{"formula": "orthorhombic SrYAgSeTe₂", "sg": "Cmcm", "xc": "HSE", "highest Γ-point phonon frequency of the simulation cell [cm-1]": 173.5}
{"formula": "monoclinic SbGa₃Se₄TeS", "sg": "Cm", "xc": "r²SCAN", "highest Γ-point phonon frequency of the simulation cell [cm-1]": 327.1}
{"formula": "monoclinic Hf₃Fe₂CoPt₆", "sg": "C2/m", "xc": "r²SCAN", "remark": "doubtful: the result may have an error that comes from the set-up or the analysis", "highest Γ-point phonon frequency of the simulation cell [cm-1]": 209.2}
{"formula": "AlZn3P2", "sg": "C2/m", "xc": "PET-MAD-S 1.6 (machine-learned potential)", "highest Γ-point phonon frequency of the simulation cell [cm-1]": 421.1, "ΔH_mix relative to Al₂P (P3̄m1) and Zn₂P (P3̄m1) [meV per atom]": 5.256}
{"formula": "tetragonal Cd₂SbI", "sg": "I4̄2d", "xc": "HSE", "highest Γ-point phonon frequency of the simulation cell [cm-1]": 197.1}
{"formula": "Na2ZnSnS4", "sg": "I-42m", "xc": "HSE", "highest Γ-point phonon frequency of the simulation cell [cm-1]": 349.1}
{"formula": "Ca2MnSeO6", "sg": "I4/m", "xc": "GGA-PBEsol", "remark": "not the ground state", "highest Γ-point phonon frequency of the simulation cell [cm-1]": 636.8, "largest local spin magnetic moment μ_spin [μ_B]": 2.536}
{"formula": "cubic CdS", "sg": "F4̄3m", "xc": "GGA-PBEsol", "highest Γ-point phonon frequency of the simulation cell [cm-1]": 284.9}
{"formula": "tetragonal Sc₄Nb₄SnGe₃", "sg": "I4mm", "xc": "PET-OMAD-S (machine-learned potential)", "highest Γ-point phonon frequency of the simulation cell [cm-1]": 256.2}
{"formula": "orthorhombic Ba₃Br₅Cl", "sg": "Amm2", "xc": "r2SCAN+D3(BJ)-ATM", "highest Γ-point phonon frequency of the simulation cell [cm-1]": 148.4, "ΔH_mix relative to BaBr₂ (P6̄2m) and BaCl₂ (P6̄2m) [meV per atom]": 21.31}
{"formula": "cubic AuPd₂", "sg": "Fm3̄m", "xc": "SevenNet-0 (machine-learned potential)", "highest Γ-point phonon frequency of the simulation cell [cm-1]": 163.0}
{"formula": "trigonal Mo₆BGe₂", "sg": "P3̄1m", "xc": "GGA-PBEsol", "highest Γ-point phonon frequency of the simulation cell [cm-1]": 708.7}
{"formula": "rhombohedral PtNi₃", "sg": "R3̄m", "xc": "r²SCAN", "remark": "doubtful: the result may have an error that comes from the set-up or the analysis", "highest Γ-point phonon frequency of the simulation cell [cm-1]": 282.4}
{"formula": "cubic SrRuO₃", "sg": "Pm3̄m", "xc": "GGA-PBEsol", "remark": "doubtful", "highest Γ-point phonon frequency of the simulation cell [cm-1]": 727.3}
{"formula": "monoclinic Au₅Sn", "sg": "C2/m", "xc": "PET-OMAD-S (machine-learned potential)", "highest Γ-point phonon frequency of the simulation cell [cm-1]": 134.9}
{"formula": "rhombohedral ScPO₃", "sg": "R3m", "xc": "GGA-PBEsol", "highest Γ-point phonon frequency of the simulation cell [cm-1]": 866.5}
{"formula": "monoclinic HfZr₂SSe₅", "sg": "Cm", "xc": "HSE06+D3", "highest Γ-point phonon frequency of the simulation cell [cm-1]": 301.6, "ΔH_mix relative to Zr₃SSe₅ (P31m) and Hf₃SSe₅ (P31m) [meV per atom]": 0.722}
{"formula": "cubic BeZn₃Te₄", "sg": "P4̄3m", "xc": "r²SCAN", "highest Γ-point phonon frequency of the simulation cell [cm-1]": 410.0, "ΔH_mix relative to ZnTe (F4̄3m) and BeTe (F4̄3m) [meV per atom]": 12.46}
{"formula": "monoclinic Ga₄SbAs₃", "sg": "Cm", "xc": "GGA-PBEsol", "highest Γ-point phonon frequency of the simulation cell [cm-1]": 254.6, "ΔH_mix relative to GaAs (P63mc) and GaSb (P63mc) [meV per atom]": 25.61}
{"formula": "orthorhombic SbGaO₃", "sg": "Pcca", "xc": "r²SCAN", "highest Γ-point phonon frequency of the simulation cell [cm-1]": 805.7}
{"formula": "rhombohedral PbCd₅Te₆", "sg": "R3", "xc": "GGA-PBEsol", "highest Γ-point phonon frequency of the simulation cell [cm-1]": 152.7}
{"formula": "monoclinic ZnCdAl₄O₈", "sg": "C2/m", "xc": "GGA-PBEsol", "highest Γ-point phonon frequency of the simulation cell [cm-1]": 722.1}
{"formula": "monoclinic InIBr₂", "sg": "Cm", "xc": "LDA", "highest Γ-point phonon frequency of the simulation cell [cm-1]": 195.8}
{"formula": "monoclinic Mg₂ClI₃", "sg": "Pm", "xc": "HSE06+D3", "highest Γ-point phonon frequency of the simulation cell [cm-1]": 285.3}
{"formula": "hexagonal CaSe", "sg": "P6₃/mmc", "xc": "r²SCAN", "highest Γ-point phonon frequency of the simulation cell [cm-1]": 240.3}
{"formula": "tetragonal TaNb₂N₃", "sg": "P4/mmm", "xc": "PET-OMAD-S (machine-learned potential)", "highest Γ-point phonon frequency of the simulation cell [cm-1]": 717.3}
{"formula": "BaSr2Ca2O5", "sg": "C2/m", "xc": "r²SCAN", "highest Γ-point phonon frequency of the simulation cell [cm-1]": 449.5, "ΔH_mix relative to BaSr₄O₅ (C2/m) and BaCa₄O₅ (C2/m) [meV per atom]": 14.88}
{"formula": "orthorhombic TiWRhGa", "sg": "Imm2", "xc": "MACE-MPA-0 (machine-learned potential)", "highest Γ-point phonon frequency of the simulation cell [cm-1]": 246.0}
{"formula": "monoclinic CuCl₃", "sg": "C2/m", "case": "uniaxial strain ∥ [001]: -3.6%, transverse dimensions constant", "xc": "MACE-MPA-0+D3(BJ) (machine-learned potential)", "highest Γ-point phonon frequency of the simulation cell [cm-1]": 270.2, "energy relative to the unstrained structure [meV per atom]": 1.520, "longitudinal stress in uniaxial tension (+) or compression (−) [GPa]": -0.603}
{"formula": "rhombohedral perovskite LaCrO₃", "observed": "LaCrO3 (Pnma): ordered moment = 2.8 μB (powder, for Cr, neutron diffraction)", "xc": "HSE", "remark": "not the ground state", "highest Γ-point phonon frequency of the simulation cell [cm-1]": 748.5, "largest local spin magnetic moment μ_spin [μ_B]": 2.558}
{"formula": "orthorhombic TaMnIrRh", "sg": "Pmmm", "xc": "PET-OMat-S (machine-learned potential)", "highest Γ-point phonon frequency of the simulation cell [cm-1]": 250.7, "ΔH_mix relative to TaMnIr₂ (P4/mmm) and TaMnRh₂ (P4/mmm) [meV per atom]": -6.172}
{"formula": "hexagonal LaPt₃Al₂", "sg": "P6/mmm", "xc": "r²SCAN", "highest Γ-point phonon frequency of the simulation cell [cm-1]": 418.6}